TaMoC2 [Imm2] | GGA-PBE | volume per atom 10.9 Å3/atom
Pt2In3 [P-3m1] | GGA-PBE | volume per atom 20.8 Å3/atom
AsGe$_{2}$S$_{5}$Sb [#156] | rev-vdW-DF2 | volume per atom 21.2 Å3/atom
SrCaO2 [P-6m2] | r²SCAN+D3(BJ) | volume per atom 15.2 Å3/atom
CGa$_{2}$Mn$_{6}$N [#123], -2.25% uniaxial strain along [001] | PET-OMat-S (machine-learned potential) | volume per atom 10.8 Å3/atom
Fe2P-type barium dichloride, -1% uniaxial strain along [0001] | GGA-PBE | volume per atom 30.0 Å3/atom [experimental value: unstrained BaCl2 (Fm-3m): volume 32.95 Å³/atom (diffraction)]
IrNi$_{6}$PdSi$_{8}$ [#6] | MACE-MPA-0 (machine-learned potential) | volume per atom 12.8 Å3/atom
GeSi$_{2}$Sn [#160], +1% uniaxial strain along [0001] | RPBE | volume per atom 25.6 Å3/atom